rhombohedral PbSiC<sub>2</sub> in R3m / PBEsol (remark: without LO-TO splitting) / highest Γ-point phonon frequency 807 cm^-1
rhombohedral ordered InTe<sub>0.5</sub>S<sub>0.5</sub> in R-3m / SevenNet-0 (machine-learned potential) (remark: without LO-TO splitting) / highest Γ-point phonon frequency 113 cm^-1
orthorhombic ordered Sn<sub>0.5</sub>Ge<sub>0.5</sub>O<sub>2</sub> in Cmmm, +1.8% [001]/[010] shear strain / PBE (remark: without LO-TO splitting) / highest Γ-point phonon frequency 727 cm^-1
orthorhombic SnPb<sub>2</sub>C<sub>3</sub> in Imm2 / PET-MAD-S 1.6 (machine-learned potential) (remark: without LO-TO splitting) / highest Γ-point phonon frequency 585 cm^-1
rock-salt InN, fixed HfN cell / optB88-vdW (remark: without LO-TO splitting) / highest Γ-point phonon frequency 378 cm^-1 [experimental value: InN (F-43m): highest zone-centre phonon = 457 cm⁻¹ (film, Raman scattering)]
hexagonal RbCa<sub>4</sub>AsO<sub>3</sub> in P-6m2, uniaxially strained by -0.8% along [0001] / PBE (remark: without LO-TO splitting) / highest Γ-point phonon frequency 478 cm^-1
B2 LaIn / SevenNet-0 (machine-learned potential) (remark: without LO-TO splitting) / highest Γ-point phonon frequency 62 cm^-1
monoclinic TaNbAs<sub>2</sub>P<sub>2</sub> in Cm / SevenNet-0 (machine-learned potential) (remark: without LO-TO splitting) / highest Γ-point phonon frequency 324 cm^-1
Al2CoCu in P4/mmm / PBEsol (remark: without LO-TO splitting) / highest Γ-point phonon frequency 363 cm^-1
tetragonal Ba<sub>2</sub>F<sub>2</sub>ClI in P4mm, uniaxially strained by -0.5% along [110] / PBEsol (remark: without LO-TO splitting) / highest Γ-point phonon frequency 275 cm^-1
trigonal ordered Ga<sub>0.75</sub>Al<sub>0.25</sub>As in P3m1 / PBEsol (remark: without LO-TO splitting) / highest Γ-point phonon frequency 364 cm^-1
tetragonal Mg<sub>2</sub>ZnO<sub>3</sub> in I4/mmm, [100] axis strained by +1.6%, remaining dimensions unchanged / PBEsol (remark: without LO-TO splitting) / highest Γ-point phonon frequency 553 cm^-1